Calculated properties

compound & symmetry & case & functional & V/N [Å^3/atom] & observed \\
\hline
C₃H₁₂BN & R3m & - & r2SCAN+D3(BJ) & 7.6 & volume 8.25 Å³/atom (150 K, diffraction) \\
Co₃Pd₄Ni & Pmm2 & ε_[010] = +0.5%, uniaxial & PET-OMat-S (machine-learned potential) & 13.3 & - \\